| crystal | symmetry | functional | remark | result | lab value |
|---|---|---|---|---|---|
| ScAlO3 perovskite | Pnma | HSE06 hybrid DFT | - | polycrystalline shear modulus G 131 GPa; orientation-averaged Young's modulus 330 GPa; ν (polycrystalline) 0.259; elastic tensor component C11 466 GPa; elastic tensor component C12 160 GPa; elastic tensor component C13 139 GPa | shear modulus = 140 GPa (perovskite, isotropic aggregate value) |
| cubic TlMnCl3 | - | DFT-LDA | - | polycrystalline shear modulus G 21.7 GPa; orientation-averaged Young's modulus 56.5 GPa; ν (polycrystalline) 0.304; elastic tensor component C11 81.6 GPa; elastic tensor component C12 31.1 GPa; elastic tensor component C13 31.1 GPa | - |
| rhombohedral BiFeO3 | R3c, No. 161 | optB88-vdW | - | polycrystalline shear modulus G 37.5 GPa; orientation-averaged Young's modulus 101 GPa; ν (polycrystalline) 0.348; elastic tensor component C11 216 GPa; elastic tensor component C12 126 GPa; elastic tensor component C13 56.6 GPa | C11 = 215 GPa (by acoustic pump-probe spectroscopy, on a single crystal) |
| akimotoite (MgSiO3) | R-3, No. 148 | LAK | - | polycrystalline shear modulus G 137 GPa; orientation-averaged Young's modulus 338 GPa; ν (polycrystalline) 0.237; elastic tensor component C11 472 GPa; elastic tensor component C12 150 GPa; elastic tensor component C13 79.6 GPa | shear modulus = 132 GPa (ilmenite structure, 298 K, isotropic average), Poisson's ratio = 0.24 (akimotoite), C11 = 472 GPa (ilmenite structure, 298 K), C12 = 168 GPa (ilmenite structure, 298 K), C13 = 70 GPa (ilmenite structure, 298 K); MgSiO3 (phase not stated): Young's modulus = 90 GPa (ceramic) |
| Ni3Si | Pm-3m | vdW-DF3-opt2 | - | polycrystalline shear modulus G 106 GPa; orientation-averaged Young's modulus 275 GPa; ν (polycrystalline) 0.295; elastic tensor component C11 324 GPa; elastic tensor component C12 173 GPa; elastic tensor component C13 173 GPa | Young's modulus = 139.3 GPa |
| ilmenite FeTiO3 | R-3, No. 148 | RPBE | - | polycrystalline shear modulus G 55.9 GPa; orientation-averaged Young's modulus 149 GPa; ν (polycrystalline) 0.335; elastic tensor component C11 269 GPa; elastic tensor component C12 136 GPa; elastic tensor component C13 91.6 GPa | - |
| orthorhombic rubidium copper chloride Rb2CuCl4 | Cmce, No. 64 | revTPSS | - | polycrystalline shear modulus G 7.91 GPa; orientation-averaged Young's modulus 20.0 GPa; ν (polycrystalline) 0.268; elastic tensor component C11 32.6 GPa; elastic tensor component C12 8.8 GPa; elastic tensor component C13 8.8 GPa | - |
| KCN | Pmmn | DFT-LDA | - | polycrystalline shear modulus G 6.91 GPa; orientation-averaged Young's modulus 18.8 GPa; ν (polycrystalline) 0.359 | - |
| orthorhombic bismuth gallium oxide Bi2Ga4O9 | Pbam, No. 55 | r2SCAN+D3 | - | polycrystalline shear modulus G 58.2 GPa; orientation-averaged Young's modulus 148 GPa; ν (polycrystalline) 0.269; elastic tensor component C11 145 GPa; elastic tensor component C12 80.7 GPa; elastic tensor component C13 63.0 GPa | - |
| wurtzite InN | - | BLYP | - | polycrystalline shear modulus G 54.3 GPa; orientation-averaged Young's modulus 139 GPa; ν (polycrystalline) 0.284; elastic tensor component C11 187 GPa; elastic tensor component C12 77.3 GPa; elastic tensor component C13 60.8 GPa | C12 = 104 GPa (wurtzite, 300 K); InN (P63mc): C11 = 225 GPa (film, grazing-incidence inelastic x-ray scattering), C13 = 108 GPa (film, grazing-incidence inelastic x-ray scattering) |
| helvite (Be3Mn4Si3O12S) | - | revPBE | - | polycrystalline shear modulus G 44.7 GPa; orientation-averaged Young's modulus 117 GPa; ν (polycrystalline) 0.313; elastic tensor component C11 153 GPa; elastic tensor component C12 80.8 GPa; elastic tensor component C13 80.8 GPa | - |
| Zr2SnC MAX phase | - | r2SCAN+rVV10 | - | polycrystalline shear modulus G 88.8 GPa; orientation-averaged Young's modulus 220 GPa; ν (polycrystalline) 0.239; elastic tensor component C11 245 GPa; elastic tensor component C12 69.4 GPa; elastic tensor component C13 96.1 GPa | Young's modulus = 178 GPa (211 MAX phase) |
| rutile FeF2 | - | PBE+D3 | D3 may have made this false | polycrystalline shear modulus G 32.0 GPa; orientation-averaged Young's modulus 86.7 GPa; ν (polycrystalline) 0.356; elastic tensor component C11 116 GPa; elastic tensor component C12 90.1 GPa; elastic tensor component C13 84.6 GPa | C11 = 121.1 GPa (298 K), C12 = 98.7 GPa (at 1.5 K), C13 = 93 GPa (at 1.5 K) |
| rock-salt SrTe | - | BLYP | - | polycrystalline shear modulus G 19.3 GPa; orientation-averaged Young's modulus 47.5 GPa; ν (polycrystalline) 0.231; elastic tensor component C11 64.6 GPa; elastic tensor component C12 11.8 GPa; elastic tensor component C13 11.8 GPa | - |
| hexagonal TiB2 | - | SCAN | - | polycrystalline shear modulus G 269 GPa; orientation-averaged Young's modulus 603 GPa; ν (polycrystalline) 0.119; elastic tensor component C11 685 GPa; elastic tensor component C12 66.9 GPa; elastic tensor component C13 107 GPa | shear modulus = 262.6 GPa (single crystal, 300 K, rectangular parallelepiped resonance), Young's modulus = 560 GPa (ceramic, >95% dense), Poisson's ratio = 0.11 (polycrystal), C11 = 654.4 GPa (single crystal, 300 K), C12 = 48 GPa (single crystal, dynamic resonance), C13 = 93 GPa (single crystal, dynamic resonance) |
| B2 NiAl | Pm-3m, No. 221 | r2SCANh | - | polycrystalline shear modulus G 89.8 GPa; orientation-averaged Young's modulus 231 GPa; ν (polycrystalline) 0.287; elastic tensor component C11 248 GPa; elastic tensor component C12 147 GPa; elastic tensor component C13 147 GPa | shear modulus = 76 GPa, Young's modulus = 206 GPa (B2), Poisson's ratio = 0.313 (polycrystal, 295 K), C11 = 211.5 GPa (B2), C12 = 143.2 GPa (B2) |